Calculations on silicon substituting for gallium in Ga₂Sc₅Te [Fmmm, No. 69] (1 in every 8 substituted) with GGA-PBEsol yield a density of states within about 0.4 eV of the Fermi energy of 1.197 states/eV per atom.

Calculations on germanium substituting for arsenic in ordered Ga₀.₇₅Al₀.₂₅P₀.₅As₀.₅ [P4̄m2, No. 115] (1 in every 8 substituted) with r²SCAN (remark: doubtful) yield a total magnetization of the cell of 0.325 μ_B and a largest on-site spin moment of 0.068 μ_B.

With HSE, we obtain for iridium substituting for gold in A15 AuTa₃ (1 in every 8 substituted) a density of states within about 0.4 eV of the Fermi energy of 0.839 states/eV per atom.

Calculations on Ag substituting for Co in TiCoSi [P-62m] (1 in 9) with GGA-PBEsol yield a density of states within about 0.4 eV of the Fermi energy of 0.729 states/eV per atom.

Calculations on Bi₂AuPtBa [P2₁/m, No. 11] with GGA-PBEsol yield a density of states within about 0.2 eV of the Fermi energy of 0.372 states/eV per atom, a Voigt–Reuss–Hill shear modulus of 22.17 GPa, an aggregate Young's modulus Y (VRH) of 60.38 GPa, a Poisson's ratio (Hill) of 0.362, a polycrystalline P-wave velocity of 2.949 km s⁻¹ and a transverse elastic wave velocity in the polycrystal of 1.372 km s⁻¹.

Calculations on a (100)-oriented nickel bismuthide surface [Cmcm, No. 63] (film thickness 5.5 Å) with HSE yield a calculated band gap of 0.00 eV. In the lab, bulk NiBi (B8_1, P63/mmc) shows a band gap of 0 eV (a metal, no gap).

With MS-PBEl, we obtain for Ge substituting for N (3-fold site) in Si2CN4 [Pc] (1 in 16) a calculated largest eigenvalue gap in the neighborhood of the Fermi level of 2.382 eV and a calculated electronic gap between occupied and empty levels of 1.213 eV.

Calculations on Ru₆WTi₂Ta₃ [Imm2, No. 44] with HSE yield a density of states within about 0.4 eV of the Fermi energy of 0.385 states/eV per atom and a mixing enthalpy with respect to Immm Ta₅WRu₆ and Immm Ti₅WRu₆ of 34.47 meV atom⁻¹.

With HSE, we obtain for tellurium substituting for arsenic (site 1 of 2) in Ga₄As₃Bi [C2, No. 5] (1 in every 18 substituted) (remark: doubtful) an energy of substitution of 0.72 eV.

With GGA-PBEsol, we obtain for Sr2Cu2SSeF2 [P4mm] a conduction-band effective mass of 0.28 m₀.

Calculations on a (001)-oriented InCsBr₃ surface [P1̄, No. 2] (film thickness 8.7 Å) with GGA-PBEsol yield a valence band maximum below the vacuum level of 5.78 eV.

Calculations on Fe2Si3Ge5As3P5 [P1] with HSE yield a strong-absorption edge at α = 10 × 10⁴ cm⁻¹ of 2.489 eV, a power reflection coefficient at 589 nm of 40.33 %, a refractive index at 589 nm of 4.478, a k at 589 nm of 0.093, a refractive index at 193 nm of 2.001 and a k at 193 nm of 3.333.

Calculations on a neutral Al vacancy (site 2 of 5) in GaAl5P3As3 [Pm] (24-atom cell, from the pure elements) with HSE (remark: doubtful: it includes the strain energy of another functional's geometry) yield an E_form of 4.89 eV.

Calculations on V substituting for Mo in Rb2MoOBr5 [I4mm] (1 in 4) with WC yield a total magnetization of the cell of 3 μ_B and a largest on-site spin moment of 0.801 μ_B.

Calculations on a (112̄0)-oriented CoLiNa₂H₆ surface [P3̄m1, No. 164] (film thickness 10.0 Å) with HISS yield a valence band maximum below the vacuum level of 6.72 eV.

Calculations on a neutral gallium vacancy in GaCoRuZr [F4̄3m, No. 216] (pure-element reservoirs, 32-atom supercell) with HSE (remark: doubtful: it includes the strain energy of another functional's geometry) yield an E_form of 5.42 eV.

Calculations on neutral antisite lanthanum on the calcium sublattice in La₃CaSe₄ [Pm3̄m, No. 221] (32-site supercell) with HSE yield a density of states within about 0.4 eV of the Fermi energy of 0.434 states/eV per atom.

Calculations on VHf₂S₄Te₂ [C2/m, No. 12] with rVV10 yield a compression modulus of 27 GPa.

With SCAN+rVV10, we obtain for a (100)-oriented MoGaO₄F surface [P4/nmm, No. 129] (film thickness 13.6 Å) a calculated minimum vertical band gap of 3.491 eV.

With HSE, we obtain for a (110)-oriented InScFr₂Cl₆ surface [Fm3̄m, No. 225] (film thickness 11.6 Å) a calculated band gap of 3.49 eV.

With GW (G0W0@r2SCAN), we obtain for Y₄Ba₃O₉ [R3, No. 146] a calculated largest eigenvalue gap in the neighborhood of the Fermi level of 4.679 eV and a calculated electronic gap between occupied and empty levels of 4.679 eV. Experiment gives it a band gap of 5.59 eV (powder, diffuse reflectance).

Calculations on a neutral indium vacancy in InWTi₂ [P4/mmm, No. 123] (pure-element reservoirs, 32-atom supercell) with GGA-PBEsol yield an E_form of 2.69 eV.

With r2SCAN+rVV10, we obtain for Li substituting for Cu (site 2 of 5) in Y2Cu7Al [P-4m2] (1 in 28) an energy of substitution of 0.18 eV.

With r²SCAN, we obtain for a (010)-oriented ordered InP₀.₂₅As₀.₇₅ surface [Cm, No. 8] (film thickness 4.3 Å) an average distance from each atom to its closest neighbor of 2.547 Å, a distance between the top and bottom atomic planes of the slab of 2.813 Å and a shortest nearest-neighbor distance of 2.489 Å.

Calculations on bismuth substituting for antimony in ordered CaAuP₀.₅Sb₀.₅ [P3m1, No. 156] (1 in every 9 substituted) with SOGGA11 (remark: doubtful) yield a density of states within about 0.4 eV of the Fermi energy of 0.254 states/eV per atom.

Calculations on sodium substituting for lithium in PbLiBr₃ [P2₁/m, No. 11] (1 in every 6 substituted) with HSE (remark: doubtful: it includes the strain energy of another functional's geometry) yield an energy of substitution of 0.10 eV.

With HSE, we obtain for Zr3Ti3NbN7 [Cm] a density of states within about 0.4 eV of the Fermi energy of 0.304 states/eV per atom.

With HSE, we obtain for yttrium substituting for zirconium in CuNiZrSi₂ [I4̄m2, No. 119] (1 in every 5 substituted) a density of states within about 0.4 eV of the Fermi energy of 0.234 states/eV per atom.

Calculations on Cs2SnBrCl3I2 [Fmm2] with rSCAN (remark: doubtful) yield a directionally averaged hole effective mass (harmonic mean) of 1.115 m₀.

Calculations on CdNa₂SiS₄ [I4̄2m, No. 121] with LDA yield a formation energy per atom of -0.98 eV/atom.

With r²SCAN, we obtain for a film, in (010) orientation, of ordered GaP₀.₅As₀.₅ (approximately 14 Å in thickness, {11-20}-oriented with respect to the parent hexagonal axes) a valence band maximum below the vacuum level of 5.08 eV.

With r2SCAN-L, we obtain for zinc substituting for boron (site 2 of 2) in strontium tetraborate [Pmn2₁, No. 31] (1 in every 16 substituted) a total magnetization of the cell of 1 μ_B and a largest on-site spin moment of 0.324 μ_B.